crystal & symmetry & method & volume [Å³ per atom] & experiment \\
\hline
SiO2 & Cc & optB88-vdW & 14 & volume = 14.65 Å³/atom (diffraction) \\
trigonal SnTi$_2$Sr$_3$O$_9$ & P$\bar{3}$m1 & r2SCAN+rVV10 & 12 & - \\